Q: What does DFT (r2SCAN) give for a neutral missing Ta atom in HfTaFe4 (space group #216) (calculated in a cell of 24 atoms)?
A: The electronic density of states near the Fermi level (within about 0.4 eV) is 0.615 states/eV per atom, the near-EF spin polarization is -4.57 % and the largest atomic spin magnetic moment is 2.471 Bohr magnetons.

Task: estimate the hybrid DFT (HSE06) result for a neutral Te vacancy in Na3TeH (space group Pm-3m) (40-atom cell, from the pure elements) (remark: doubtful: it includes the strain energy of another functional's geometry).
Answer: formation energy 4.31 eV

Q: What does PET-MAD-S 1.6 (machine-learned potential) give for ordered Al0.75In0.25N (space group #38)?
A: The polycrystalline transverse sound velocity is 4.558 km/s and the Debye temperature derived from elastic moduli is 659.1 K.

Q: What does HISS give for a MgScZr(001) slab (space group #129) (13.4 Å thick layer)?
A: The calculated bandgap is 0.00 eV.

Q: What does hybrid DFT (HSE06) give for an AuAl(100) slab (space group #62) (15.5 Å thick layer) (remark: doubtful: it includes the strain energy of another functional's geometry)?
A: The surface formation energy is 1.18 J/m².

As measured, undoped AgAlSe2 (I-42d) has a band gap of 2.7 eV (powder, diffuse reflectance).
Q: What does hybrid DFT (HSE06) give for a neutral missing Se atom in silver aluminium diselenide (space group #166) (calculated in a cell of 28 atoms)?
A: The calculated width of the largest electronic gap close to EF is 1.013 eV and the calculated highest occupied to lowest unoccupied eigenvalue gap is 1.013 eV.

Task: estimate the DFT (LDA) result for a 2D sheet of ordered Sn0.5Ge0.5Se0.625Te0.375 (space group #6) (layer number N = 1) (remark: doubtful).
Answer: electron affinity χ 3.87 eV

Task: estimate the DFT (r2SCAN) result for Ni3AgAl4 (space group P4/mmm).
Answer: electronic density of states near the Fermi level (within about 0.4 eV) 0.345 states/eV per atom

Task: estimate the optB86b-vdW result for hexagonal zirconium(II) oxide.
Answer: calculated bandgap 0.00 eV

Task: estimate the DFT (LDA) result for an Au6In2Sn(010) slab (space group #12) (8.0 Å thick layer) (remark: doubtful).
Answer: electronic density of states near the Fermi level (within about 0.2 eV) 0.321 states/eV per atom

Task: estimate the hybrid DFT (HSE06) result for a ZrRh2(100) slab (space group #62) (8.3 Å thick layer).
Answer: work function 3.82 eV

Task: estimate the DFT (PBEsol) result for a RuAl2(010) slab (space group #70) (10.0 Å thick layer).
Answer: work function 4.82 eV

Task: estimate the DFT (PBEsol) result for substitutional Ga on the Mg site (site 1 of 2) in beta-magnesium molybdate (1 in every 8 substituted).
Answer: net magnetic moment of the simulation cell (spin only) 0.936 Bohr magnetons and largest atomic spin magnetic moment 0.082 Bohr magnetons

Q: What does rVV10 give for ordered Sb2S1.5Se0.5Te (space group #160)?
A: The enthalpy of formation is -0.24 eV per atom.

Task: estimate the SOGGA result for YZnAsO (space group #166).
Answer: harmonic mean of the directional hole effective masses 0.282 m₀

Q: What does HISS give for a gadolinium disilicate(010) slab (space group #14) (16.5 Å thick layer)?
A: The net magnetization is 1.27 Bohr magnetons per atom.